Compound & Symmetry & measured & Theory & Volume [Å³/atom] \\
\hline
Si2Se & Pmmn & - & optB86b-vdW & 22.0 \\
In$_{3}$Sc$_{10}$Te$_{3}$ & P-62m & - & r2SCAN+rVV10 & 22.9 \\
Hf$_{7}$MnBa$_{16}$O$_{32}$ & P4/mmm & - & PBE0 & 16.4 \\
sodium trivanadate (NaV$_{3}$O$_{8}$) & P2$_{1}$/m & - & DFT-r2SCAN & 12.4 \\
Ga$_{5}$CoU & P4/mmm & volume = 17.24 Å³/atom (diffraction) & DFT-r2SCAN & 18.4 \\
GdIrGe & Pnma & - & DFT-r2SCAN & 19.0 \\
GdZnAl & P63/mmc & - & r2SCAN+rVV10 & 20.8 \\
Ga$_{24}$Nb$_{7}$Zr & P4/mmm & - & DFT-r2SCAN & 15.8 \\